[DFT-PBEsol] Fr2CuAgTiS4 in C222 (remark: without LO-TO splitting): ω_max(Γ) = 421 1/cm
[PET-OMat-S (machine-learned potential)] Ga5Al3Sb4As4 in Amm2, +1.5% uniaxial strain along [100] (remark: without LO-TO splitting): ω_max(Γ) = 327 1/cm
[G0W0+BSE] NaHF2 (sodium acid fluoride) in Pnnm: binding energy of the lowest Q = 0 exciton = 2.367 eV, energy of the lowest optically active exciton = 10.17 eV, refractive index at λ = 589 nm from the Bethe–Salpeter equation = 1.315; vs experiment: NaHF2 (R-3m): refractive index = 1.26 (at 589 nm, middle principal value)
[DFT-PBEsol] intermetallic TiNbRu2 in P4/mmm: E_form = -0.5 eV per atom
[DFT-HSE06] ordered Sn0.5Si0.125Ge0.375 in P3m1 (remark: without LO-TO splitting): ω_max(Γ) = 368 1/cm
[DFT-PBEsol] ordered Hf0.5Ti0.5B2 in P6/mmm: volume = 9 Å³ per atom
[rVV10] SnO (tin(II) oxide) in Pmn21, +2% biaxial strain in the (001) plane, other dimensions held (remark: without LO-TO splitting): ω_max(Γ) = 468 1/cm
[WC] intermetallic MgCd2Bi2 in P-3m1: bulk modulus K = 45 GPa
[revTPSS] Ta2GaC MAX phase in P63/mmc: density of electronic states g(E) within roughly 0.2 eV on either side of the Fermi level = 0.369 states/eV per atom
[DFT (LDA)] intermetallic Ti4RuPd in P4/mmm: density of electronic states g(E) within roughly 0.4 eV on either side of the Fermi level = 0.826 states/eV per atom
[PET-OMAD-S (machine-learned potential)] MgAuAl in F-43m: volume = 20 Å³ per atom
[DFT-r2SCAN] Cu2CdGeSSe3 in Cm: lowest q = 0 optical phonon frequency ν_opt (minus sign if imaginary) = 50.13 1/cm
[PET-OMat-S (machine-learned potential)] Ti2Si (titanium silicide) in P-62m: volume = 16 Å³ per atom
[HSE06+D3(BJ)] MgPb2I6 (magnesium lead iodide) in C2/m (remark: without LO-TO splitting): ω_max(Γ) = 213 1/cm
[rVV10] rucklidgeite (PbBi2Te4): lowest q = 0 optical phonon frequency ν_opt (minus sign if imaginary) = 28.71 1/cm
[r2SCAN+D3(BJ)] Bi3SbP4S4 in P1: average distance between Bi and its 2 nearest neighbours = 2.644 Å
[BEEF-vdW] intermetallic Sc9HfZr2 in Immm: volume = 24 Å³ per atom
[DFT (LDA)] RbKPtC2 in P3m1 (remark: doubtful): directional harmonic mean hole mass ⟨1/mh*⟩⁻¹ = 0.449 m0
[vdW-DF3-opt2] Li2BaCaAs2 in P-3m1: single-crystal elastic constant C33 = 65.59 GPa, single-crystal elastic constant C44 = 35.85 GPa, Voigt-Reuss-Hill Poisson ratio ν_VRH = 0.195, longitudinal sound speed in the polycrystalline material = 4.625 km s⁻¹, aggregate shear-wave velocity VS = 2.847 km s⁻¹, ΘD (elastic) = 328.3 K
[DFT-PBEsol] LuNbGe4 (lutetium niobium germanide) in Amm2 (remark: doubtful: it relaxed to a cell whose proportions differ from the given one's by over 8%): bulk modulus K = 109 GPa
[WC] AgCuHgSnS4 in I-4: lowest q = 0 optical phonon frequency ν_opt (minus sign if imaginary) = 24.59 1/cm
[DD-r2SCANH] SrHfO3 (strontium hafnium oxide) in Cmcm, on the lattice of SrPtO3: calculated band gap Eg = 5.6 eV; vs experiment: unstrained SrHfO3 (cubic perovskite, Pm-3m): band gap = 6.1 eV
[DFT-PBEsol] Tl2ThSnS4 (thallium thorium tin sulfide) in P2/m: ΘD (elastic) = 201.5 K
[r2SCAN+SOC] cooperite (platinous sulfide), -4.5% biaxial strain in the (100) plane, other dimensions held: calculated band gap Eg = 0.7 eV; vs experiment: unstrained PtS (P42/mmc): optical gap = 1.4 eV (at an unstated temperature, by diffuse reflectance)
[DFT-r2SCAN] intermetallic BaAgAl2 in R-3m: calculated density = 4.589 g/cm³, mean nearest-neighbour (NN) spacing = 2.893 Å, unit-cell parameter a = 4.479 Å, c = 18.69 Å, average nearest-neighbor distance at the 6-coordinate Ag site = 2.652 Å
[DFT-PBEsol] BaTa2O6 (barium metatantalate) in P4/mmm: volume = 14 Å³ per atom
[LDA (VWN)] intermetallic MoAl5 in P-62m: density of electronic states g(E) within roughly 0.2 eV on either side of the Fermi level = 0.583 states/eV per atom
[optB88-vdW] Li2TlAsI6 in R-3, +2% uniaxial strain along [0001]: strain energy per atom = 0.516 meV per atom, stress along the uniaxial loading direction (positive for tension) = 0.219 GPa
[DFT-HSE06] WSiO4 in I41md: volume = 9 Å³ per atom
[DFT-HSE06] W3Se2Te4 in P-6m2, -0.8% uniaxial strain along [0001]: calculated band gap Eg = 0.6 eV
[DFT-r2SCAN] intermetallic Nb2MoCu in P4/mmm: ρλ perpendicular to the c-axis = 9.275 10⁻¹⁶ Ω m², ρ0 × λ (∥ c) = 7.261 10⁻¹⁶ Ω m²
[DFT-PBEsol] Li3SbSe2Te2 in Cmm2: E_form = -0.5 eV per atom